DFT results

Ta2VO6 (P42/mnm) | r2SCAN | largest spin moment on one atom: 2.500 μB
K6NiO4 (P63mc) | PBE+U | largest spin moment on one atom: 1.770 μB
Cs2Cr2P2O7 (Imm2) | r2SCAN | largest spin moment on one atom: 2.910 μB
MnBi2Te4, nanosheet | PBE+U | largest spin moment on one atom: 4.498 μB
NaV2Cr3O8 (Cm) | PBE+U | largest spin moment on one atom: 2.940 μB
NaFeHf2O6 (Amm2) | HSE06 (remark: not the ground state) | largest spin moment on one atom: 4.133 μB
PbFe2SnO6 (R3), uniaxially strained by -0.8% along [0001] | PBE+U | largest spin moment on one atom: 4.116 μB
β-copper(II) pyrophosphate, (100) in-plane biaxial strain of -0.5% | PBE+U+D3(BJ) (remark: not the ground state) | largest spin moment on one atom: 0.762 μB
strontium chromium rhenium oxide (Sr2CrReO6) (Fm-3m) | PBE+U | largest spin moment on one atom: 2.730 μB
alpha-chromium(III) oxide, P = 7.5 GPa | rev-vdW-DF2 | largest spin moment on one atom: 2.575 μB; vs experimental value: Cr2O3 (corundum, R-3c) at ambient pressure: ordered moment 2.8 μB (for Cr, neutron diffraction)
Mg3NiSi2O8 (Pmc21) | PBE+U | largest spin moment on one atom: 1.810 μB
Zn2NiO3 (P-3m1), (0001) in-plane biaxial strain of -3% | LDA | largest spin moment on one atom: 1.475 μB
TaVCr2Co2 (Amm2) | PBE | largest spin moment on one atom: 0.000 μB
TiAlI6 (R3) | rVV10 | largest spin moment on one atom: 0.797 μB
trimanganese tetraoxide (Mn3O4) (I41/amd), uniaxially strained by -0.75% along [001] | PBE (remark: not the ground state) | largest spin moment on one atom: 4.341 μB | energy relative to the unstrained cell: 0.229 meV/atom | uniaxial stress, positive in tension: -0.651 GPa; vs experimental value: unstrained Mn3O4 (hausmannite, I41/amd): ordered moment 3.25 μB (for Mn, 4.7 K, octahedral B' site)
Ca7CoPb2O12 (C2) | r2SCAN | largest spin moment on one atom: 2.600 μB
Ni4VGeO8 (Imm2) | PBE+U | largest spin moment on one atom: 1.780 μB
VSnS4 (P3m1), (0001) in-plane biaxial strain of -1% | LDA | largest spin moment on one atom: 0.978 μB
Hf2NbCr2N5 (R3m), (0001) in-plane biaxial strain of -3% | LDA | largest spin moment on one atom: 1.829 μB | mean in-plane stress, positive in tension: -15.52 GPa
AgCuMnF6 (P42nm) | PBE+U | largest spin moment on one atom: 4.370 μB
MnSnAs2O8 (C2/c) | PBE+U | largest spin moment on one atom: 3.130 μB
SbFeO2F2 (C2/c), +2% biaxial strain in the (100) plane | LAK | largest spin moment on one atom: 4.208 μB
CuAlCr4S8 (F-43m), (001) in-plane biaxial strain of +0.75% | PBE0 | largest spin moment on one atom: 2.832 μB; vs experimental value: unstrained CuAlCr4S8 (F-43m): ordered moment 2.2 μB (for Cr, 2 K, powder neutron diffraction)
MnGeS2 (C2/m), -0.5% biaxial strain in the (001) plane | r2SCAN | largest spin moment on one atom: 4.357 μB
Gd2CuO4 (P21/c) | PBE+U | largest spin moment on one atom: 6.840 μB
NiWO4 (P2/c), spins alternating (100) planes | r2SCAN | largest spin moment on one atom: 1.648 μB | energy relative to the ferromagnetic start: -16.39 meV per Ni atom; vs experimental value: NiWO4 (P2/c): ordered moment 2.25 μB (single crystal, for Ni, single-crystal neutron diffraction)
LiVW2O9 (P-3m1) | r2SCAN | largest spin moment on one atom: 0.000 μB
CdMnSeTe (R3m), uniaxial strain ∥ [0001]: +2%, transverse dimensions constant | SCAN (remark: not the ground state) | largest spin moment on one atom: 4.455 μB
Ni2N2O7 (C2/m) | r2SCAN | largest spin moment on one atom: 1.670 μB
cubic rubidium hexafluoromanganate(IV), (111) in-plane biaxial strain of -0.8% | PBEsol | largest spin moment on one atom: 2.691 μB | energy relative to the unstrained cell: 0.533 meV/atom | mean in-plane stress, positive in tension: -0.286 GPa
Na2FeSe2O8 (C2/c) | r2SCAN | largest spin moment on one atom: 3.680 μB
CdCl2-type NiCl2 (R-3m), +2% biaxial strain in the (0001) plane, other dimensions held | HSE06 | largest spin moment on one atom: 1.647 μB; vs experimental value: unstrained NiCl2 (R-3m): ordered moment 2.11 μB (for Ni)